With r2SCAN+rVV10, we obtain for the thallium gadolinium telluride Tl<sub>9</sub>GdTe<sub>6</sub> in No. 87 a mean atoms-in-molecules (AIM) charge on Tl of 0.39 e, a mean atoms-in-molecules (AIM) charge on Gd of 1.73 e and a mean atoms-in-molecules (AIM) charge on Te of -0.88 e.
With r²SCAN, we obtain for SnLi<sub>2</sub>TeO<sub>6</sub> in No. 34 a bulk modulus divided by modulus of rigidity of 1.73, a longitudinal elastic wave velocity (v<sub>l</sub>) of 6.03 km s⁻¹, a shear-wave speed c<sub>s</sub> of 3.45 km s⁻¹, an average sound velocity of 3.83 km s⁻¹, a Debye characteristic temperature of 514 K and a κ<sub>L</sub>,min of 1.5 W/mK.
With r2SCAN+rVV10, we obtain for Zr<sub>6</sub>Cs<sub>4</sub>BBr<sub>17</sub> in No. 113 a VB1–VB2 splitting of 0.00 eV.
Calculations on the calcium boride Ca<sub>2</sub>B<sub>5</sub> in No. 15 with r²SCAN yield a B–B nearest-neighbor distance of 1.55 Å and a distance between the nearest calcium and boron atoms of 2.65 Å.
With r2SCAN+rVV10, we obtain for 2H-gallium(III) antimonide a modulus of elasticity in shear of 34.8 GPa, an E-modulus of 86.4 GPa, a Poisson ratio of 0.24, a crystal density of 5.60 g/cm³, a B of 55.7 GPa and an elastic anisotropy (universal index) of 0.24. Experimentally, GaSb (F-43m) has a shear modulus of 34 GPa (polycrystal, 298 K), a Poisson's ratio of 0.248 (isotropic average of measured elastic constants), a density of 5.619 g/cm³ (single crystal, 293 K) and a bulk modulus of 56 GPa (polycrystal, 298 K). Experimentally, GaSb (zincblende, F-43m) has a Young's modulus of 88 GPa (isotropic polycrystal average).
Calculations on ZrTcSb in I4/mmm with r²SCAN yield a L* value of 73, an a* of 3, a CIELAB b* (+ yellow, − blue) of -2 and a metric chroma C*<sub>ab</sub> of 3.
With r2SCAN+U, we obtain for KNi3AlSi3O10(OH)2 in P1 a volume per atom of 11.3 Å³ per atom.
Calculations on the Ba-Sr-Cu compound BaSr<sub>3</sub>Cu<sub>4</sub> in No. 156 with r2SCAN+rVV10 yield a real part ε<sub>1</sub> of the complex permittivity for 633 nm light of -9.9 and an imaginary part of the dielectric function at 633 nm of 7.4.